First-principles data

| Formula | Symmetry | Case | Method | Calculated band gap [eV] | experiment |
|---|---|---|---|---|---|
| rhombohedral potassium metaniobate | R3m, rhombohedral | - | HSE06@PBE | 4.3 | - |
| AuH | P63mc, hexagonal | - | GGA-PBEsol | 0.0 | - |
| SnGeSiSe6 | P2 | - | HSE06@PBE | 1.1 | - |
| hafnium(III) nitride | P63/mmc, hexagonal | +1% (0001) biaxial strain | PW91 | 0.0 | unstrained HfN (Fm-3m): band gap 0 eV (a metal, no gap) |
| Ga4SbP3 | P-43m | - | GW (G₀W₀@PBE) | 1.0 | - |
| Ca2SnZrO6 | Fm-3m, cubic | at 5 GPa | GGA-PBE | 4.1 | - |
| zinc-blende InSb | F-43m | - | optB88-vdW | 0.0 | band gap 0.24 eV (zinc blende) |
| monoclinic GaAlO3 | - | -1.5% axial strain in the [010] direction | PBE0@PBE | 5.7 | GaAlO3 (alloy, R-3c): band gap 6.45 eV (film, XPS energy-loss onset) |